| compound | symmetry | case | method | remark | result | measured |
|---|---|---|---|---|---|---|
| In2SiO5 | P-1 | neutral Si interstitial, 32-atom cell | GW (G0W0 from r2SCAN) | - | calculated widest gap near the Fermi level 2.377 eV; calculated gap between filled and empty levels 2.377 eV | - |
| wolframite InNbO4 | - | Bi on the Nb site (Bi_Nb), 1 of 4 replaced | HSE12s | - | calculated widest gap near the Fermi level 3.945 eV; calculated gap between filled and empty levels 3.945 eV | - |
| tetragonal K2Li2SeTe | P4mm | neutral Se vacancy (V_Se), supercell size: 48 atoms | PBEsol | - | calculated widest gap near the Fermi level 1.657 eV; calculated gap between filled and empty levels 0.940 eV | - |
| tetragonal Ga2Te3 | I41md | Ti on the Ga site (Ti_Ga), 1 of 12 replaced | HSE06 | doubtful | calculated widest gap near the Fermi level 1.587 eV; calculated gap between filled and empty levels 1.587 eV | undoped Ga2Te3 (defect zincblende, F-43m): band gap = 1.35 eV |
| Si2GeSn | P3m1 | - | HSE03 | - | calculated widest gap near the Fermi level 0.254 eV; calculated gap between filled and empty levels 0.254 eV | - |
| LiTiNO | Pmmn | neutral Li-on-Ti antisite, 32-atom cell | r2SCAN | doubtful: the moment doesn't fit the electron count, so bands are partly filled on this k-mesh | calculated widest gap near the Fermi level 1.190 eV; calculated gap between filled and empty levels 0.000 eV | - |
| monoclinic LiFeW2O8 | C2/c | - | r2SCAN+rVV10 | not the ground state | calculated widest gap near the Fermi level 1.637 eV; calculated gap between filled and empty levels 1.637 eV | - |
| SnGe3Si2N8 | R-3m | neutral Si-on-Ge antisite, 56-atom cell | HSE06 | - | calculated widest gap near the Fermi level 2.564 eV; calculated gap between filled and empty levels 2.564 eV | - |
| triclinic Ba2Sr2Ge2AsSe7 | P1 | close dopant pair | PBEsol | - | calculated widest gap near the Fermi level 1.040 eV; calculated gap between filled and empty levels 1.040 eV | - |
| tetragonal CsRbNa2S2 | P4mm | Cd on the Na site (Cd_Na), 1 of 8 replaced | mBEEF | - | calculated widest gap near the Fermi level 2.471 eV; calculated gap between filled and empty levels 0.000 eV | - |
| monoclinic CdGa2Se2Te2 | C2 | As on the Te site (As_Te), 1 of 10 replaced | r2SCAN+D4 | - | calculated widest gap near the Fermi level 0.704 eV; calculated gap between filled and empty levels 0.704 eV | - |
| TiAl2Cl8 | C2/c | Nb substituting for Ti, 1 in 4 | r2SCAN+D3(BJ) | - | calculated widest gap near the Fermi level 1.117 eV; calculated gap between filled and empty levels 1.117 eV | - |
| MgAl2Se4 | I-42m | P substituting for Se, 1 in 20 | MS1 | - | calculated widest gap near the Fermi level 1.442 eV; calculated gap between filled and empty levels 1.299 eV | - |
| monoclinic Ba2Cu2Cd2S5 | C2/m | - | r2SCAN | - | calculated widest gap near the Fermi level 1.493 eV; calculated gap between filled and empty levels 1.493 eV | band gap = 2.21 eV (UV-vis diffuse reflectance) |
| monoclinic LiMgFeO3 | C2 | neutral Fe vacancy (V_Fe), supercell size: 36 atoms | LC-ωPBE | - | calculated widest gap near the Fermi level 6.818 eV; calculated gap between filled and empty levels 6.818 eV; net spin moment of the cell 2 μB; largest spin moment on one atom 4.123 μB | - |
| monoclinic Ga7AlN6P2 | Pm | - | HSE06 | - | calculated widest gap near the Fermi level 0.481 eV; calculated gap between filled and empty levels 0.481 eV | - |
| spinel Si3N4 | - | Pt on the Si site (Pt_Si) (6-fold site), Pt doping level: 4.17% | HSE06 | - | calculated widest gap near the Fermi level 4.546 eV; calculated gap between filled and empty levels 4.546 eV | undoped Si3N4 (Fd-3m): band gap = 5.05 eV |
| SrAg2GeS3Se | P1 | Te substituting for S (site 3 of 3), 1 in 12 | r2SCAN | - | calculated widest gap near the Fermi level 0.705 eV; calculated gap between filled and empty levels 0.705 eV | - |
| tetragonal Rb2CrH5 | P4/mmm | neutral Cr vacancy (V_Cr), supercell size: 32 atoms | HSE06 | not the ground state | calculated widest gap near the Fermi level 1.905 eV; calculated gap between filled and empty levels 0.946 eV; net spin moment of the cell 10 μB; largest spin moment on one atom 2.938 μB | - |
| monoclinic Ga5P4Sb | Cm | - | HSE06 | - | calculated widest gap near the Fermi level 1.469 eV; calculated gap between filled and empty levels 1.469 eV | - |
| stannite Cu2ZnGeS4 | - | Cd on the Zn site (Cd_Zn), 1 of 5 replaced | HSE06 | - | calculated widest gap near the Fermi level 1.685 eV; calculated gap between filled and empty levels 1.685 eV | undoped Cu2ZnGeS4 (stannite, I-42m): band gap = 2.25 eV (300 K, direct) |
| Zn2HfO4 | C2/m | Sb substituting for Zn, 1 in 10 | r2SCAN | - | calculated widest gap near the Fermi level 1.804 eV; calculated gap between filled and empty levels 1.034 eV | - |
| monoclinic Li5ReO6 | C2/m | - | HSE12s | - | calculated widest gap near the Fermi level 3.949 eV; calculated gap between filled and empty levels 3.949 eV | - |
| stannite-type Cu2ZnSnS4 | - | Ge on the Zn site (Ge_Zn), 1 of 4 replaced | HISS | - | calculated widest gap near the Fermi level 1.077 eV; calculated gap between filled and empty levels 1.077 eV | - |